crystal, space group, system, theory, remark, result, experimental value
TlIO4, I41/a, "(100) surface, 8.8 Å film", DFT (PBEsol), -, ionization potential (IP) 6.93 eV, -
orthorhombic VCr₃, Cmcm, "neutral vanadium vacancy (Vac_V), supercell of 32 atoms, under vanadium-rich conditions", DFT (PBEsol), -, E_form 3.86 eV, -
Co5Pt3Pd2, P4/mmm, "Fe substituting for Co (next to 4 Co and 8 Pt), 4% Fe", DFT (PBEsol), -, unit-cell parameter a 2.649 Å; c lattice constant 18.35 Å; avg. dopant–NN distance (12 neighbors) 2.642 Å; ΔV/V (per-atom volumes) 0.269 %, -
PtAg5, -, "(10-10) film, about 13 Å thick ({11-20} on the underlying hexagonal axes), with Hg for the outermost Ag", r2SCAN meta-GGA, -, density of states N(E) averaged over approximately E_F ± 0.2 eV 0.296 states/eV per atom, -
orthorhombic MgSiN₂, Pna2₁, "Cl substituting for N (ClN) (site 2 of 2), 1 out of 16", GW (G0W0 from r2SCAN), -, calculated maximum gap around the Fermi energy 2.629 eV; calculated occupied-unoccupied gap 2.554 eV, "undoped MgSiN2 (wurtzite-type superstructure, orthorhombic, Pna21): band gap = 5.6 eV (powder, X-ray absorption and emission spectroscopy)"
Co4PdSe8, I-4m2, "Zn substituting for Co, 1 in 8", PET-OMat-S (machine-learned potential), -, substitution energy 0.47 eV, -
tetragonal Hf₂NbCN₂, I4mm, "(110)-oriented surface, film 4.5 angstroms in thickness", r2SCAN meta-GGA, -, calculated electronic band gap 0.00 eV, -
CsRb3Sc4S8, R3m, -, HSE06 hybrid DFT, -, calculated electronic band gap 2.89 eV, -
trigonal ZnB₂C₈N₈, P3̄m1, "2D sheet, 1L nanosheet", DFT-LDA, -, ionization potential (IP) 9.93 eV, -
Rb2K2Ag2AsP, Pm, -, CAM-B3LYP, -, calculated electronic band gap 4.22 eV, -
Ta7W5, Cmmm, "neutral Ta-on-W antisite (next to 8 Ta), 24-atom cell, W-rich", AM05, doubtful: it includes the strain energy of another functional's geometry, E_form 0.33 eV, -
ZrIn₂, -, "(001)-oriented film, thickness ≈ 14 Å", DFT-LDA, -, density of states N(E) averaged over approximately E_F ± 0.2 eV 0.407 states/eV per atom, -
trigonal TaWSe₂Te₂, P3m1, "neutral Ta vacancy (VTa) (next to 3 Se and 3 Te), periodic cell with 36 atoms", r2SCAN+rVV10, -, density of states N(E) averaged over approximately E_F ± 0.4 eV 0.331 states/eV per atom, -
monoclinic Hf₅SSe₈Te, Cm, "2D sheet, 1L nanosheet", vdW-DF-cx, -, calculated lowest direct bandgap 1.228 eV, -
monoclinic Ag₂Au₃Sn, C2, -, r2SCAN meta-GGA, -, density ρ 13.94 g/cm3; average nearest-neighbor distance ⟨d_NN⟩ 2.922 Å; unit-cell parameter a 5.157 Å; unit-cell parameter b 8.818 Å; c lattice constant 5.200 Å; β (conventional cell) 111.2 deg, -
Ta3B4, Immm, "Bi substituting for Ta (7-fold site), 1 in 15", DFT (PBEsol), -, density of states N(E) averaged over approximately E_F ± 0.4 eV 0.283 states/eV per atom, -
tetragonal Hg₂Zn₂SeTe₃, P4̄m2, "vanadium substituting for Zn, 1 out of 8", DFT-LDA, -, net spin magnetisation per cell 2.926 μ_B; highest spin magnetic moment among all atomic sites 2.972 μ_B, -
ilmenite-type ZnGeO3, R-3, "Ta substituting for Zn, 12.5% Ta", r2SCAN meta-GGA, -, unit-cell parameter a 5.063 Å; c lattice constant 13.97 Å; avg. dopant–NN distance (3 neighbors) 1.965 Å; ΔV/V (per-atom volumes) 4.776 %, -
orthorhombic GeSeTe, Pmm2, "2D sheet, 5-layer slab", vdW-DF3-opt2, -, density of states N(E) averaged over approximately E_F ± 0.2 eV 0.357 states/eV per atom, -
monoclinic Hf₈C₄N₃, C2/m, "neutral O at an interstitial site (Oᵢ), 30-site supercell, all Δμ = 0 relative to the elemental phases", HSE06 hybrid DFT, doubtful: it includes the strain energy of another functional's geometry, E_form -4.76 eV, -
cubic ZrRhZnIn, F4̄3m, "neutral Zn vacancy (VZn), periodic cell with 32 atoms", r2SCAN meta-GGA, -, average outward movement of the atoms coordinating the defect site -0.089 Å; maximum atomic displacement in the host lattice 0.151 Å, -
trigonal HfTi₂MoN₄, P3̄m1, "(112̄0)-oriented surface, film 7.3 angstroms in thickness", r2SCAN meta-GGA, -, density of states N(E) averaged over approximately E_F ± 0.2 eV 0.457 states/eV per atom, -
orthorhombic TiTaMo₃, Fmm2, "(010)-oriented surface, film 4.5 angstroms in thickness", r2SCAN meta-GGA, -, surface formation energy 2.62 J/m2, -
tetragonal Ti₂VGe₂, P4/mbm, -, SevenNet-0 (machine-learned potential), -, elastic stiffness constant C44 49.18 GPa; Hill-averaged Poisson ratio 0.371; polycrystalline longitudinal elastic wave velocity v_l 5.310 km/s; polycrystalline transverse sound velocity 2.403 km/s; Debye temperature from elastic wave velocities 322.5 K, -
monoclinic Sn₆SSe₅, C2/m, "(010)-oriented surface, film 6.3 angstroms in thickness", r2SCAN meta-GGA, -, average nearest-neighbor distance ⟨d_NN⟩ 2.862 Å; extent of the slab's atomic coordinates along the surface normal 3.939 Å; minimum atomic pair distance r_min 2.813 Å, -
triclinic CdAlCl₄, P1̄, "2D sheet, 1L nanosheet", r2SCAN+D3(BJ), doubtful, harmonic average of the effective mass of holes over crystal directions 3.945 m0, -
monoclinic Rb₂ZrCl₂I₄, C2/m, "(001)-oriented surface, film 19.2 angstroms in thickness", r2SCAN+rVV10, -, E_vac − E_CBM 3.50 eV, -
rhombohedral Sc₂AsPO₆, R3m, -, DFT (PBEsol), -, V/N 14.3 Å3/atom, -
monoclinic InGa₃Al₂N₆, C2, "(100)-oriented surface, film 4.8 angstroms in thickness", HSE06 hybrid DFT, -, calculated electronic band gap 2.36 eV, -
monoclinic TiSbSe₄, C2/m, -, DFT-LDA, -, lowest q = 0 optical phonon frequency ν_opt (minus sign if imaginary) 57.17 1/cm, -
orthorhombic Ti₃CN₂, Cmcm, -, MACE-MPA-0 (machine-learned potential), -, arithmetic mean of the Voigt and Reuss shear moduli 209.2 GPa; VRH Young's modulus 504.6 GPa; Hill-averaged Poisson ratio 0.206; polycrystalline longitudinal elastic wave velocity v_l 10.39 km/s; polycrystalline transverse sound velocity 6.322 km/s; Debye temperature from elastic wave velocities 974.7 K, -
tetragonal MgBeSe₂, I4̄2d, "Sb substituting for Se (SbSe), 1 out of 16", TASK, -, net spin magnetisation per cell 0.993 μ_B; highest spin magnetic moment among all atomic sites 0.323 μ_B, -